With HSE, we obtain for AlN (F-43m) a calculated minimum direct band gap of 5.353 eV. As measured, AlN (F-43m) has a smallest direct gap of 5.93 eV (film, spectroscopic ellipsometry).
Calculations on rhombohedral ScBiAl2O6 (R3) (-1.6% [0001] uniaxial strain) with GGA-PBE yield a calculated minimum direct band gap of 2.973 eV.
Calculations on tetragonal NbNO (I4_1md) (+3% (001) biaxial strain) with HSE06@PBE yield a calculated minimum direct band gap of 2.698 eV. As measured, NbNO (P21/c) has a band gap of 2.1 eV (film).
With PBE0, we obtain for trigonal InScAlN3 (P3m1) a calculated minimum direct band gap of 3.090 eV.
Calculations on monoclinic Mo4SSe7 (Cm) (+1.6% [010] uniaxial strain) with HSE06@PBE yield a calculated minimum direct band gap of 1.647 eV.
With HSE06@PBE, we obtain for hexagonal Ca2PBr (P-6m2) a calculated minimum direct band gap of 2.194 eV.
Calculations on ScAlO3 (Cm) with GGA-PBEsol yield a calculated minimum direct band gap of 3.194 eV.
Calculations on hexagonal MoSSe (P-6m2) (-2.4% strain along the [1-100] axis, no transverse cell relaxation) with HSE06@PBE yield a calculated minimum direct band gap of 1.530 eV.